Computed values

Calculations on TiCoNi2Al2 [P3m1, no. 156] with LDA (VWN) yield a density of states within about 0.2 eV of the Fermi energy of 0.793 states/eV per atom.
Calculations on lead ferrotantalate [Pmm2, no. 25] with rVV10 (remark: not the ground state) yield a density of states within about 0.2 eV of the Fermi energy of 0.285 states/eV per atom, a spin polarization near E_F of -53.81 % and a largest local spin magnetic moment μ_spin of 3.175 μ_B. Experimentally, Pb2FeTaO6 (alloy, R3m) has an ordered moment of 3.08 μB (for Fe, 10 K, neutron powder diffraction).
Calculations on ScPd3 [Pm-3m, no. 221] (lattice parameters set to LaPd3 values) with LDA (remark: doubtful) yield a density of states within about 0.2 eV of the Fermi energy of 0.645 states/eV per atom.
Calculations on TiTaRu2 [Fm-3m, no. 225] (under an applied pressure of 3 GPa) with revPBE (remark: doubtful) yield a density of states within about 0.2 eV of the Fermi energy of 0.870 states/eV per atom.
Calculations on BaAg2Pb [R-3m] (-2% uniaxial strain along [0001]) with GGA-PBE yield a density of states within about 0.2 eV of the Fermi energy of 0.308 states/eV per atom, an average v_F of 6.953 10⁵ m/s and a uniaxial stress (tension positive) of -0.672 GPa.
With AM05, we obtain for ordered W0.5Mo0.5N [Imm2, no. 44] ((010) in-plane biaxial strain of -0.8%) a density of states within about 0.2 eV of the Fermi energy of 0.437 states/eV per atom.
Calculations on GeV2C2Sn [P3m1] with PW91 yield a density of states within about 0.2 eV of the Fermi energy of 0.877 states/eV per atom.
With RPBE, we obtain for Mg3Li2Au [P-3m1] (+0.75% biaxial strain in the (10-10) plane) a density of states within about 0.2 eV of the Fermi energy of 0.350 states/eV per atom, a strain energy of 0.697 meV per atom and an avg. in-plane stress (+ = tension) of 0.680 GPa.